How well do first-principles methods describe C12H6N4 (C2/c)?

### Volume
| source | value | notes |
|---|---|---|
| r2SCAN+rVV10 | 10.59 Å³/atom | calculated |
| experiment | 11.37 Å³/atom | 293 K, diffraction |